Simulation summary

A carbon substitutional on nitrogen (C_{N}) (site 4 of 8) in monoclinic GeN₄Si₂ (Pm, monoclinic) (x_C = 6.25%) was studied in DFT (PBEsol), where its unit-cell parameter a equals 7.799 Å, its b-axis lattice constant equals 2.986 Å, its lattice parameter c equals 7.774 Å, its avg. dopant–NN distance (3 neighbors) equals 1.824 Å and its ΔV_atom/V_atom equals 1.345 %. Within DFT (PBEsol), the (100) surface of CoMoGe2 (P21) (14.5 Å film) is found to have a surface energy γ of 1.8 J m⁻². LiAuI4 (P21/c) was studied in r2SCAN+D3(BJ), where its calculated E_gap equals 0.6 eV. Within DFT (PBEsol), triclinic Al₃As₆Ga₂In (P1, triclinic) is found to have a mean Al–neighbor distance (4 nearest neighbors) of 2.465 Å. A (101)-oriented film of Ni₂S₂Tl (thickness ≈ 7 Å, Se substituted for the outermost S) was studied in DFT (PBE), where its density of states within about 0.2 eV of the Fermi energy equals 0.980 states/eV per atom. The (010) face of orthorhombic CHfN₂Zr₂ (Imm2, orthorhombic) (t_film = 6.9 Å) was studied in DFT (PBEsol), where its work function Φ equals 2.6 eV. Within DFT (r2SCAN), a (110)-oriented film of AlFe₃ (slab thickness of about 8 Å) is found to have a work function Φ of 4.7 eV. Within HSE06+D3(BJ), alpha-quartz SiO2 (P3121) is found to have a calculated lowest direct bandgap of 7.877 eV. In experiments on SiO2 (P42/mnm), the optical gap is 8.75 eV (single crystal, 290 K, optical absorption threshold). The (112̄0) face of rhombohedral ordered In₀.₅Ga₀.₅Sb₀.₅As₀.₅ (R3m, rhombohedral) (t_film = 6.5 Å) was studied in SevenNet-0 (machine-learned potential), where its surface energy γ equals 0.4 J m⁻². The (11-20) surface of CaFCl (P63/mmc) (9.8 Å film) was studied in HSE06@PBE, where its CBM depth below vacuum equals 1.2 eV. Within DFT (PBE), Sn substituting for As (4-fold site) in YCuAs2 (P4/nmm) (1 in 16) is found to have a substitution energy E_sub of 1.5 eV. Within hybrid DFT (HSE06), a nitrogen substitutional on oxygen (N_{O}) (next to 1 Al and 2 Nb) in orthorhombic AlNbO₄ (Pbcn, orthorhombic) (site fraction 1/32) is found to have a calculated widest DOS gap near the Fermi level EF of 2.662 eV, a calculated highest occupied to lowest unoccupied eigenvalue gap of 2.662 eV, a total spin magnetic moment of the cell of 1 Bohr magnetons and a largest atomic spin magnetic moment of 0.569 Bohr magnetons.